DFT results

Crystal; Symmetry; Case; measured; Method; Remark; Result
Pb4CdTe5 (lead cadmium telluride); C2/m, no. 12; at 3 GPa; -; GFN1-xTB (tight binding); -; volume 29 Å3/atom
intermetallic FeCo10Ni; Pmm2, no. 25; -; -; DFT (LDA); -; net magnetization 1.5 μB/atom
GaBiTe2; R-3m; -; -; MACE-MPA-0 (machine-learned potential); -; "elastic stiffness coefficient c44 28.95 GPa; Poisson's ratio (Voigt–Reuss–Hill average) 0.263; polycrystalline longitudinal sound velocity 2.759 km s⁻¹; polycrystalline transverse sound velocity 1.565 km s⁻¹; Debye temperature from elastic constants 162.9 K"
TiSnPt2S8 (titanium tin platinum sulfide); C2/m, no. 12; -; -; GFN1-xTB (tight binding); -; computed E_g (direct) 0.529 eV
intermetallic Zr2VCo2Cu; P21/m, no. 11; -; -; TM; doubtful: it includes the strain energy of another functional's geometry; ΔH_f -0.2 eV atom⁻¹
Cu2ZnVS4 (copper zinc vanadium sulfide); I-42m, no. 121; -; -; DFT-r2SCAN; -; "electronic DOS in a window of about ±0.2 eV centered on the Fermi energy 0.302 states/eV per atom; spin polarization P close to the Fermi level 99.15 %; maximum spin magnetic moment on a single atom 1.318 Bohr magnetons"
PtZr; Pm-3m; -; -; TPSS; -; "electronic DOS in a window of about ±0.2 eV centered on the Fermi energy 1.054 states/eV per atom; average band velocity magnitude at E_F 5.465 10⁵ m/s"
Ga2B2P3Sb; R3m, no. 160; biaxially strained by +4.5% in the (0001) plane, cell otherwise fixed; -; DFT-r2SCAN; -; electron band mass 0.17 m_0
ZnSc2HfO6; P-6m2; -; -; vdW-DF3-opt1; -; volume 12 Å3/atom
intermetallic Ag10Au2In3Bi; Pmmm, no. 47; -; -; DFT-PBEsol; -; electronic DOS in a window of about ±0.4 eV centered on the Fermi energy 0.311 states/eV per atom
La2MnIr3P4 (lanthanum manganese iridium phosphide); P-4m2, no. 115; -; -; HISS; -; volume 16 Å3/atom
ordered In0.1Ga0.1Al0.8As0.4P0.6; Pm, no. 6; +1.5% isotropic strain within the (001) plane; -; TASK; doubtful; electron band mass 0.34 m_0
intermetallic Fe5Pt4Pd; Pmmm, no. 47; -; -; DFT-PBEsol; -; net magnetization 1.6 μB/atom
CaZnO2; P21/m; at 2 GPa; -; SCAN; -; computed energy gap 2.6 eV
Ag2CdZrSSe3; Amm2, no. 38; -; -; MACE-MPA-0 (machine-learned potential); -; volume 29 Å3/atom
ordered HgSn0.5Si0.5P2; C2, no. 5; -; -; DFT-PBEsol; -; computed energy gap 0.4 eV
Ar; Im-3m, no. 229; at 2 GPa; -; r2SCAN+D3(BJ); -; volume 29 Å3/atom
ZrGeO4; R-3m, no. 166; -; -; DFT-PBEsol; -; ΔH_f -2.3 eV atom⁻¹
In2Al4As3P3; P3m1; +1.5% biaxial strain in the (0001) plane; -; DFT-HSE06; -; electron band mass 0.36 m_0
CoB (cobalt boride); Pnma, no. 62; -; -; optB88-vdW; doubtful: the average over energy may be far from the value at the Fermi level itself, and can even change the other way; electronic DOS in a window of about ±0.2 eV centered on the Fermi energy 0.204 states/eV per atom
51R-SiC; R3m, no. 160; +3.6% uniaxial deformation along [0001], cell otherwise fixed; -; DFT-PBEsol; -; "E(ε) − E(0) 21.52 meV per atom; uniaxial tensile stress (negative in compression) 18.04 GPa"
Fe5B2 (iron boride); Cmmm, no. 65; -; -; SevenNet-0 (machine-learned potential); -; "isotropic shear modulus μ (Hill approximation) 83.96 GPa; polycrystalline Young's modulus (Hill) 225.6 GPa; Poisson's ratio (Voigt–Reuss–Hill average) 0.343; polycrystalline longitudinal sound velocity 6.946 km s⁻¹; polycrystalline transverse sound velocity 3.394 km s⁻¹; Debye temperature from elastic constants 530.6 K"
VCoGe; F-43m; -; -; DFT-r2SCAN; -; volume 14 Å3/atom
H8TiN2F6; P-3m1; -; -; HSE06+D3; doubtful: two programs disagree under rev-vdW-DF2; distance from fluorine to the furthest atom in its first coordination sphere 2.414 Å
M-GdNbO4; -; -1% axial strain in the [010] direction; GdNbO4 (C2/c): b = 11.09 Å (diffraction, on the paper's own axes); DFT-PBEsol; -; "unit-cell parameter a 7.068 Å; b lattice parameter 10.92 Å; length of lattice vector c 5.096 Å; ρ 7.033 g/cc; average nearest-neighbor distance ⟨d_NN⟩ 1.958 Å; min. Gd–1NN distance 2.331 Å"
intermetallic SrAg2; P6/mmm, no. 191; -; -; DFT-HSE06; -; "electronic DOS in a window of about ±0.2 eV centered on the Fermi energy 0.317 states/eV per atom; average band velocity magnitude at E_F 8.979 10⁵ m/s"
BaAl2Mn2O8 (barium aluminum manganese oxide); P-3, no. 147; -; -; LDA+U; -; net magnetization 0.5 μB/atom
CaNb2S6; C2/m; -3% uniaxial strain along [100], other dimensions held; -; N12-SX; -; computed E_g (direct) 1.876 eV
VMo3S7Se; Cm, no. 8; -; -; HSE06+D3(BJ); doubtful: it includes the strain energy of another functional's geometry; ΔH_f -1.0 eV atom⁻¹
Pb2Hg3SnS6 (lead mercury tin sulfide); P3m1, no. 156; -; -; TM; -; volume 23 Å3/atom
AgAu2PSe4; I-42m, no. 121; -; -; PET-MAD-S 1.6+D3(BJ) (machine-learned potential); -; volume 24 Å3/atom
rhombohedral AgBiSe2; R-3m, no. 166; at 1.5 GPa; -; MN12-L; -; "onset of the high-absorption region (α ≥ 10/μm) 1.616 eV; R(589 nm) 56.20 %; n at 589 nm 6.375; optical constant k at λ = 589 nm 1.957; n at 193 nm 1.117; optical constant k at λ = 193 nm 1.527"